{"formula": "Sr2InO3Cl", "sg": "P4/nmm, no. 129", "case": "in the unit cell of Ba2InO3Cl", "xc": "HSE06", "theoretical band gap Eg [eV]": 3.43}
{"formula": "LiAgCdSiSe3Te", "sg": "P1", "xc": "MACE-MPA-0 (machine-learned potential)", "bulk modulus B0 [GPa]": 33}
{"formula": "K2CdO2", "sg": "I4/mmm, no. 139", "xc": "r²SCAN", "remark": "without LO-TO splitting", "highest Γ-point phonon frequency [cm-1]": 634}
{"formula": "PbZn4Se3Te2", "sg": "R3m, no. 160", "xc": "HISS", "theoretical direct gap Eg,dir [eV]": 1.103, "direction-averaged hole mass mh (harmonic mean) [m_0]": 0.324}
{"formula": "Ga5PAs4", "sg": "I-4m2, no. 119", "case": "biaxial ε∥ = -1.6%, (001) plane", "xc": "TM", "remark": "doubtful: the cell may not be fully relaxed", "average volume per atom [A^3/atom]": 21.6}
{"formula": "HfZr2SiC4", "sg": "P3m1, no. 156", "case": "biaxial ε∥ = -0.75%, (11-20) plane", "xc": "SevenNet-l3i5+D3(BJ) (machine-learned potential)", "average volume per atom [A^3/atom]": 14.7}
{"formula": "Ba2CrSbO6", "sg": "Fm-3m, no. 225", "case": "biaxial ε∥ = +1.5%, (111) plane", "xc": "PBEsol", "average volume per atom [A^3/atom]": 13.2}
{"formula": "AgCd2InS4", "sg": "I-42m, no. 121", "case": "biaxial ε∥ = -3%, (001) plane", "xc": "HLE16", "theoretical band gap Eg [eV]": 2.15}
{"formula": "Mg2PbGeAs4", "sg": "I-4, no. 82", "xc": "PBEsol", "remark": "without LO-TO splitting", "highest Γ-point phonon frequency [cm-1]": 298}
{"formula": "MgCd2BeTe4", "sg": "Pm, no. 6", "xc": "PET-MAD-S 1.6 (machine-learned potential)", "average volume per atom [A^3/atom]": 31.4}
{"formula": "Ni2P", "sg": "I4/mcm", "case": "at 8 GPa", "xc": "r²SCAN", "remark": "without LO-TO splitting", "highest Γ-point phonon frequency [cm-1]": 424}
{"formula": "tetragonal germanium disulphide", "sg": "I-42d, no. 122", "xc": "optB88-vdW", "average volume per atom [A^3/atom]": 23.6, "experiment": "volume 22.88 Å³/atom (diffraction)"}